DFT results

[PBE] praseodymium titanium aluminum oxide (Pr2TiAlO6) [R-3]: bulk modulus = 153 GPa
[PBEsol] gallium aluminum arsenide (Ga4AlAs5) [Imm2], (100) surface plane, 6.0 Å thick layer: theoretical band gap = 0.19 eV; vs observed: Al0.2Ga0.8As (alloy, F-43m): band gap 1.7 eV (film, host layers of quantum well solar cell)
[PBEsol] InAlAsSb [Pmm2]: lattice constant a = 4.299 Å, lattice constant b = 4.342 Å, lattice constant c = 6.106 Å
[revPBE] BeZnSnGeP4 [I-4], (100) surface plane, 8.1 Å thick layer: electron affinity = 3.99 eV
[PBEsol] TiSiC2 [R3m], Sc_{Ti}, biaxially strained by -1% in the ordered crystal's own (0001) plane, 1 out of 16: substitution energy = 1.62 eV
[r2SCAN] Sr2PdO3 [Immm]: theoretical band gap = 0.53 eV
[PBEsol] aluminum indium gallium arsenide (AlInGa6As8) [I-42m] (remark: doubtful: it includes the strain energy of another functional's geometry): energy of mixing from InGa3As4 and AlGa3As4 in the P-4m2 structure = -0.472 meV/atom
[MACE-MPA-0 (machine-learned potential)] NaAg3Ge2S6 [P1]: volume = 23.9 Å³/atom
[LDA] rhombohedral tungsten disulfide: volume = 17.1 Å³/atom; vs observed: volume 17.74 Å³/atom (diffraction)
[LDA] intermetallic CaMg2Bi2 [P-3m1], (11-20) surface plane, 4.8 Å thick layer: theoretical smallest direct gap = 1.211 eV
[LDA] Hf4Zr3ScSi4Ge4 [Cm] (remark: doubtful: it includes the strain energy of another functional's geometry): energy of formation = -0.89 eV/atom
[PET-MAD-S 1.6 (machine-learned potential)] hafnium molybdenum oxide (HfMoO5) [Cm] (remark: without LO-TO splitting): top optical phonon = 899 cm-1
[PET-OMAD-S (machine-learned potential)] Ga2Al3P4As [R3m], (11-20) surface plane, 3.9 Å thick layer: surface energy = 0.76 J/m2
[PET-OMAD-S (machine-learned potential)] Ta2AsP [Imm2] (remark: without LO-TO splitting): top optical phonon = 382 cm-1
[LDA] Cu2Sb-type manganese aluminum germanide, (100) surface plane, 5.8 Å thick layer: density of states within about 0.2 eV of the Fermi level = 0.832 states/eV per atom, spin polarisation near the Fermi level = -26.40 %, largest spin moment on one atom = 2.960 μB
[PET-OMAD-S+D3(BJ) (machine-learned potential)] antimony trisulfide [R-3m], two-dimensional structure, 3-layer: cleavage energy = 0.58 J/m2
[optB88-vdW] CdI2-type hafnium disulfide: volume = 22.4 Å³/atom
[PBE+D3(BJ)] In2SeS [R3m], two-dimensional structure, 2-layer: cleavage energy = 0.30 J/m2
[r2SCAN] Sn2SiGe3 [P3m1], In_{Sn} (site 2 of 2), with 12.5% indium: density of states within about 0.4 eV of the Fermi level = 0.116 states/eV per atom
[PBE0] Ca2Si [Fm-3m]: theoretical band gap = 1.71 eV; vs observed: Ca2Si (Pnma): band gap 0.9 eV (298 K, from conductivity slope or optical absorption edge, not stated which)
[revPBE] TiNiSi2 [Pmn21], (100) surface, 9.5 Å film (remark: doubtful: it includes the strain energy of another functional's geometry): surface energy = 1.17 J/m2
[r2SCAN] K8Se3S [Pm-3m]: elastic Debye temperature = 201.7 K
[PBE] Cd5S3Se2 [R-3m], (11-20) surface plane, 4.0 Å thick layer: surface energy = 0.32 J/m2
[PBE] Cd2ZnS2Se [Imm2], (010) surface plane, 4.1 Å thick layer: electron affinity = 3.71 eV